Y3Co13B2 (P6/mmm): calculated and measured properties

Lattice constant a: calculated: DFT-PBE 4.976 Å | lab: 5.006 Å (298 K)
Lattice constant c: calculated: DFT-PBE 10.76 Å | lab: 10.853 Å (295 K, X-ray powder diffraction)